DFT-LDA predicts that a neutral O vacancy (V$_{O}$) (5-fold site) in Ba$_{2}$AgSbO$_{6}$ (I4/m) (50-site supercell, all Δμ = 0 relative to the elemental phases) (remark: doubtful: it includes the strain energy of another functional's geometry) has a formation enthalpy of 1.83 eV.
DFT (r2SCAN) gives Ta$_{13}$W$_{3}$ (Amm2) an electronic DOS in a window of about ±0.4 eV centered on the Fermi energy of 1.095 states/eV per atom.
DFT (PBEsol) gives In$_{7}$N$_{3}$P$_{3}$As (Cm) a formation energy per atom of -0.01 eV/atom.
HISS predicts that Ni substituting for Sn in Cu2HgSnTe4 (I-42m) (1 in 4) (remark: doubtful: a hybrid seldom loses a moment, so this one has probably kept a false state from its start) has a M$_{tot}$ per cell of 0.000 μ_B and a maximum local spin moment of 1.128 μ_B.
DFT (PBEsol) predicts that a Cl atom occupying an O lattice site (Cl$_{O}$) in BaSc$_{2}$O$_{4}$ (I4$_{1}$/amd) (1 out of 16) (remark: doubtful: the moment doesn't fit the electron count, so bands are partly filled on this k-mesh) has a M$_{tot}$ per cell of 0.500 μ_B and a maximum local spin moment of 0.088 μ_B.
OFR2 predicts that Zr5C4 (R-3m) (remark: doubtful: it includes the strain energy of another functional's geometry) has a formation energy per atom of -0.95 eV/atom.
DFT (r2SCAN) predicts that a Zn atom occupying a Sn lattice site (Zn$_{Sn}$) (7-fold site) in Ru$_{3}$Sn$_{7}$ (Im$\bar{3}$m) (1 out of 28) (remark: doubtful) has a substitutional energy of 0.94 eV.
DFT (PBEsol) predicts that a neutral La vacancy (site 2 of 2) in La3Pt4Ge2 (C2/m) (27-atom cell) has an average displacement of first-nearest-neighbor atoms away from the defect site of -0.177 Å and a maximum host-atom displacement of 0.645 Å.
SCAN+rVV10 predicts that a Si atom occupying a Ge lattice site (Si$_{Ge}$) (site 2 of 3) in Y$_{2}$AgNi$_{3}$Ge$_{4}$ (C222) (1 out of 12) (remark: doubtful: it includes the strain energy of another functional's geometry) has a substitutional energy of -0.23 eV.
DFT (PBEsol) predicts that a neutral Ca vacancy (V$_{Ca}$) in Ca$_{2}$Au$_{4}$AgAl$_{3}$ (P$\bar{4}$m2) (30-site supercell, all Δμ = 0 relative to the elemental phases) has a formation enthalpy of 3.25 eV.
SG4 predicts that a neutral Si-on-Te antisite defect (Si$_{Te}$) in TaSiTe (P4/nmm) (24-atom supercell) has an electronic DOS in a window of about ±0.4 eV centered on the Fermi energy of 0.453 states/eV per atom.
DFT (r2SCAN) gives Cd$_{2}$MgHg$_{3}$Zn$_{2}$S$_{8}$ (C2) a formation energy per atom of -0.72 eV/atom.
sX-LDA predicts that a (010)-oriented surface of Sc$_{2}$In$_{2}$GaN$_{5}$ (Immm) (6.8 Å thin film) has a calculated VBM–CBM gap of 1.25 eV.
hybrid DFT (HSE06) gives a (110)-oriented surface of Ni$_{2}$P$_{2}$O$_{7}$ (C2/m) (5.0 Å thin film) (remark: not the ground state) an E$_{vac}$ − E$_{CBM}$ of 4.06 eV.
DFT (r2SCAN) gives Pb substituting for Mo in W3Mo (C2/m) (1 in 8) an a-axis length of 10.54 Å, a cell parameter along the b axis of 8.987 Å, a lattice constant c of 2.753 Å, a doped-site bond distance d$_{avg}$, averaged over the 8 nearest neighbours of 2.836 Å and a lattice volume change on a per-atom basis of 1.235 %.
HISS gives a 2D sheet of MnCr$_{2}$O$_{8}$ (P$\bar{3}$) (1-layer-thick film) a magnetic moment per atom of 0.27 μB per atom.
DFT (r2SCAN) predicts that a 2D sheet of VPtS$_{2}$Se$_{2}$ (C2/m) (2-layer-thick film) has a magnetic moment per atom of 0.19 μB per atom.
DFT (PBEsol) gives ordered BaMg$_{0.25}$Cd$_{0.75}$ (Im$\bar{3}$m) a longitudinal wave velocity of the polycrystalline aggregate of 2.758 km s⁻¹, a transverse elastic wave velocity in the polycrystal of 1.580 km s⁻¹ and a Θ$_{D}$ (elastic) of 157.8 K.
hybrid DFT (HSE06) gives Ag substituting for Cu in CaCu2O3 (Pmmn) (1 in 16) (remark: doubtful: the cells may differ in a second way, such as a distortion that only some of them made, so their differences needn't come from the stated change) a substitutional energy of 0.07 eV.
rMS-RPBEl predicts that SrCa2MgAu4 (R-3m) has an electronic DOS in a window of about ±0.2 eV centered on the Fermi energy of 0.563 states/eV per atom.
HSEsol predicts that a (010)-oriented surface of RuRhPtAl$_{3}$ (Amm2) (6.2 Å thin film) (remark: doubtful: it includes the strain energy of another functional's geometry) has a surface energy of 2.44 J/m2.
hybrid DFT (HSE06) predicts that TiAlN$_{2}$ (I$\bar{4}$2d) has an electronic DOS in a window of about ±0.4 eV centered on the Fermi energy of 0.390 states/eV per atom.
r2SCAN+D3(BJ)-ATM predicts that a neutral Pt-on-Sr antisite defect (Pt$_{Sr}$) in Sr$_{2}$HfPtO$_{6}$ (C2/m) (30-atom supercell) has a calculated widest gap in the density of states around E$_{F}$ of 1.022 eV and a calculated HOMO-LUMO gap of 1.022 eV.
PET-MAD-S 1.6 (machine-learned potential) gives Mg$_{4}$PtPdGe$_{2}$ (P$\bar{6}$m2) a lowest zone-centre optic mode frequency (negative when imaginary) of 70.31 cm-1.
DFT (r2SCAN) predicts that a Cu atom occupying a Co lattice site (Cu$_{Co}$) in Li$_{2}$CoGeS$_{4}$ (Pc) (1 out of 4) has an a-axis length of 6.232 Å, a cell parameter along the b axis of 6.463 Å, a lattice constant c of 10.01 Å, a doped-site bond distance d$_{avg}$, averaged over the 4 nearest neighbours of 2.282 Å and a lattice volume change on a per-atom basis of -0.238 %.
PBEsol+SOC gives RhPtNi2 (P4mm) a magnetic moment per atom of 0.35 μB per atom.
hybrid DFT (HSE06) predicts that a neutral H interstitial (H$_{i}$) in Zr$_{2}$Ta$_{2}$WC$_{5}$ (C2/m) (30-atom supercell) has an electronic DOS in a window of about ±0.4 eV centered on the Fermi energy of 0.231 states/eV per atom.
DFT (PBEsol) gives a (110) thin film of Mn$_{2}$Fe$_{3}$Co$_{2}$ (approximately 11 Å thick, indexed in the ordered unit cell, with Pd on the outermost Co sites) an average nearest-neighbor distance of 2.362 Å, an out-of-plane distance between the outermost atoms of 11.20 Å and a nearest-neighbour separation between a substitutional atom and the host film of 2.500 Å.
hybrid DFT (HSE06) predicts that Fe2RuB3 (R32) has a formation energy per atom of 0.18 eV/atom.
DFT (r2SCAN) predicts that a Ga atom occupying a Cd lattice site (Ga$_{Cd}$) (site 2 of 2) in Pb$_{4}$Cd$_{3}$SeTe$_{6}$ (P$\bar{1}$) (1 out of 6) has an a-axis length of 4.455 Å, a cell parameter along the b axis of 7.662 Å, a lattice constant c of 13.30 Å, a doped-site bond distance d$_{avg}$, averaged over the 6 nearest neighbours of 3.053 Å and a lattice volume change on a per-atom basis of -0.593 %.
hybrid DFT (HSE06) gives β-AgGaO$_{2}$ a calculated widest gap in the density of states around E$_{F}$ of 1.863 eV and a calculated HOMO-LUMO gap of 1.863 eV. Experiment gives it a band gap of 2.2 eV (powder).
r2SCAN+D3(BJ) gives a 2D sheet of Mo$_{2}$S$_{2}$SeTe (Pm) (2-layer-thick film) an average nearest-neighbor distance of 2.471 Å, an out-of-plane distance between the outermost atoms of 10.15 Å and an average interlayer spacing of 6.626 Å.